Computed values

## t-zirconium(IV) oxide, (100)-oriented surface, 7.2 Å film
vdW-DF results
γ_surf: 1.07 J/m2
lab value: ZrO2 (tetragonal, P42/nmc): mean surface energy = 0.9 J/m² (nanostructure, surface enthalpy, nanocrystalline samples, area from XRD crystallite size, oxide melt solution calorimetry)

## ordered InSe₀.₅S₀.₅ (No. 31)
DFT (PBE) results
theoretical direct band gap: 1.504 eV

## Al7 Co1 (No. 12)
PW91 results
theoretical band gap: 0.00 eV

## sodium yttrium sulfide (No. 166), (11-20)-oriented surface, 9.8 Å film
HSE06@PBE results
theoretical band gap: 3.04 eV
lab value: NaYS2 (R-3m): optical gap = 4.01 eV (at room temperature, from photoluminescence excitation spectra, on an Eu-doped single crystal)

## ordered Li₉Si₁.₅Ge₂.₅ (No. 156)
PW91 results
N(E) within ~0.4 eV of E_F: 0.203 states/eV per atom
ΔH_mix relative to Li₉Ge₄ (P63/mmc) and Li₉Si₄ (P63/mmc): 3.033 meV atom⁻¹

## ordered Ga₀.₆Al₀.₄P₀.₂Sb₀.₈ (No. 44), (100)-oriented surface, 4.2 Å film
DFT (PBE) results
ionization potential (IP): 4.76 eV

## Au1 Ge2 (No. 225), (311)-oriented surface, 9.3 Å film
MS2 results
remark: doubtful: it includes the strain energy of another functional's geometry
γ_surf: 0.76 J/m2

## FeCoSi4 (R-3m), (11-20) surface, 7.5 Å film
DFT (PBEsol) results
remark: doubtful
theoretical band gap: 0.00 eV